crystal  space group  case  method  result
Rb2LiGdH6  Fm-3m  -  an estimate of Ce³⁺'s light (r²SCAN+U ΔSCF and a learned potential's force constants, scaled to measurement)  estimated Ce³⁺ 5d→4f emission energy 1.95 eV
Ca6Ni16Si7  R3m  -  r2SCAN  magnetic moment per atom 0.00 μB/atom
CoRh3  P63/mmc  (10-10) surface  r2SCAN  surface energy γ 2.26 J/m2
Hf₉Sc₃AsTe₂₃  #157  -  r2SCAN  ρ 6.97 g/cm^3; energy relative to the most stable decomposition products 41 meV per atom; energy of cohesion 4.46 eV/atom; D(EF) 0.27 per eV per atom
Hf₄Au₃K₅O₁₂  #189  -  r2SCAN  heat of formation -2.45 eV/atom
GdCaO₂  #166  neutral vacant O site (Vac(O))  r2SCAN  vacancy-induced change in total magnetic moment 0.49 μ_B
Cr₈Se₁₃  #2  -  r2SCAN  cell volume per atom 20.5 Å³ per atom
stannite CZGeS  #121  -  B3LYP  magnetic moment per atom 0.00 μB/atom
Sc₂Ge₂Te₅  #164  -  r²SCAN+rVV10  cell volume per atom 28.5 Å³ per atom
CoFe₃Ta₄Si₄  #6  -  r²SCAN+rVV10  ρ 11.02 g/cm^3; energy relative to the most stable decomposition products 13 meV per atom; energy of cohesion 6.60 eV/atom; D(EF) 0.50 per eV per atom
Sr3MoO6  R-3  interstitial H  derived from HSE06, and from the study of a defect (r²SCAN, against HSE06's band edges, with one trapped carrier's self-interaction removed), and from the study of a defect (r²SCAN, against HSE06's band edges)  energy of formation of singly positively charged hydrogen with the Fermi energy at the hydrogen donor level 0.50 eV
Rb2GaO2F  Pna21  -  r2SCAN  magnetic moment per atom 0.00 μB/atom
nickelous nitrate  #14  -  r²SCAN+U+rVV10  bulk modulus 46 GPa
SnGa₃Ag₄Sc₈  #221  (1 1 0) facet  r2SCAN  surface energy γ 1.26 J/m2
Co₂₀CsAs₆  #65  -  r2SCAN  bulk modulus 113 GPa
Li2Pt3Cu2  Ibam  (100) surface  r2SCAN  surface energy γ 1.20 J/m2
Sn₂V₂Ti₇C₆N₂  #164  -  r2SCAN  ρ 5.88 g/cm^3; energy of cohesion 6.41 eV/atom; D(EF) 0.501 per eV per atom
Bi₈Ag₇CsF₃₂  #123  non-spin-polarized  r²SCAN0  ρ 7.06 g/cm^3
Ga₃PtMg₂  #63  -  r2SCAN  bulk modulus 94 GPa
Sc3InN2  P63/mmc  -  r²SCAN+rVV10  bulk modulus 133 GPa
Te₃S₂O₁₅  #2  -  r²SCAN+D4  heat of formation -1.04 eV/atom
WMnIr2  P4/mmm  -  r2SCAN  cell volume per atom 14.3 Å³ per atom
CdBaSiSe₄  #23  -  r²SCAN+rVV10  heat of formation -1.16 eV/atom
Ga8Al8GeSi3Sb8Te4  P222  (120) surface  r²SCAN+rVV10  surface energy γ 0.78 J/m2